First-principles data

At the GW (G0W0@PBE) level, tetragonal perovskite barium titanium oxide (+0.5% biaxial strain in the (100) plane) shows a calculated E_g^dir of 3.846 eV. In experiments on unstrained BaTiO3 (P4mm), the smallest direct gap is 3.05 eV (298 K, optical absorption).
According to r2SCAN meta-GGA, ZrAl2BaO6 (#155) has a calculated E_g^dir of 3.565 eV.
At the GGA-PBE level, HZO (HfZrO4) (#7) (+2% biaxial strain in the (010) plane, other dimensions held) shows a calculated E_g^dir of 4.069 eV.
According to MS2, a sheet of GeBiSbS4 has a calculated E_g^dir of 1.288 eV.
At the GGA-PBEsol level, GaAlO3 (R-3) shows a calculated E_g^dir of 4.261 eV. Experiment gives GaAlO3 (alloy, R-3c) a band gap of 6.45 eV (film, XPS energy-loss onset).
At the PBE0@PBE level, WMoS3Se (P3m1) (+2% biaxial strain in the (0001) plane, other dimensions held) shows a calculated E_g^dir of 2.400 eV.
At the GGA-PBEsol level, Sn2GeSiO8 (#10) (+0.75% biaxial strain in the (001) plane) shows a calculated E_g^dir of 1.014 eV.
According to HSE06@PBE, hexagonal cadmium telluride (#186) has a calculated E_g^dir of 1.599 eV. When CdTe (P63mc) is measured, the band gap is 1.47 eV (film, UV-Vis absorption).
At the GGA-PBE level, Cd2SSe (#8) (+1.5% shear strain between [100] and [010]) shows a calculated E_g^dir of 0.703 eV.
According to HSE06@PBE, Mg2SSe (#166) (-1.2% biaxial strain in the (11-20) plane) has a calculated E_g^dir of 3.808 eV.
At the AM05 level, Sr2HfSnO6 (I4/m) shows a calculated E_g^dir of 3.925 eV.
At the r2SCAN meta-GGA level, SnTiSr2O6 (#87) (+2.4% biaxial strain in the (001) plane, other dimensions held) shows a calculated E_g^dir of 2.949 eV.
At the HSE03 level, BaZnOSe (Pm) (-1.5% biaxial strain in the (001) plane) shows a calculated E_g^dir of 1.633 eV.
According to HSE06 hybrid DFT, CdPbSeTe (#160) (+3% uniaxial strain along [11-20], other dimensions held) has a calculated E_g^dir of 1.324 eV.
According to HSE06 hybrid DFT, 2H-tungsten diselenide (-3% biaxial strain in the (0001) plane, other dimensions held) (remark: doubtful: the step to a band edge, which was taken from another method's bands, may not hold here) has a calculated E_g^dir of 2.221 eV. Experimentally, unstrained WSe2 (2H, P63/mmc) has a smallest direct gap of 1.73 eV.
According to PBE0@PBE, Hf2SiN4 (#160) has a calculated E_g^dir of 1.669 eV.